Crystal; Symmetry; Case; experiment; Theory; Remark; Result
Mo2C(110) slab; No. 60; film thickness 11.1 Å; bulk Mo2C (Pbcn): band gap = 0 eV (a metal, no gap); HISS; -; computed band gap 0.0 eV
FeCo3Ni8; No. 162; -; -; HSE; -; "density of states within about 0.4 eV of the Fermi level 0.372 states/eV per atom; spin polarisation near the Fermi level -44.45 %; largest spin moment on one atom 3.372 μB"
Zr3Mn3Ge2Si; -; slab cut parallel to the (10-10) plane, approximately 11 Å thick, indexed in the ordered unit cell, with Ga on the outermost Ge sites; -; GGA-PBEsol; -; "mean distance to the nearest neighbour 2.544 Å; height between the outermost atoms 9.979 Å; distance from a replaced site to the nearest atom of the rest of the film 2.702 Å"
In2SbSe; P4/mmm; -; -; GGA-PBEsol; -; bulk modulus 59 GPa
HfZrSeTe3; Cm; sheet, 2 layers; -; r2SCAN+D3(BJ); -; cleavage energy 0.4 J/m²
YCuBi2; No. 129; -; -; BLYP; doubtful; density of states within about 0.2 eV of the Fermi level 0.334 states/eV per atom
GdP5; No. 11; -; -; GGA-PBEsol; -; shortest distance between two atoms 2.169 Å
Rb2AcOsO6; Fm-3m; (110) surface, 12.3 Å film; -; GGA-PBEsol; -; surface energy 0.8 J/m²
LaSF(11-20) slab; No. 187; film thickness 16.4 Å; bulk LaSF (P4/nmm): band gap = 2.8 eV (optical absorption edge); r2SCAN+rVV10; -; computed smallest direct gap 2.165 eV
HgTl2SnI4; C2/m; (010) surface, 11.6 Å film; -; HSE12s; -; electron affinity 3.4 eV
IrPTe; Pca21; (010) surface, 18.2 Å film; -; GGA-PBEsol; -; surface energy 1.0 J/m²
NbIr; P4/mmm; -; -; TASK; -; density of states within about 0.4 eV of the Fermi level 0.748 states/eV per atom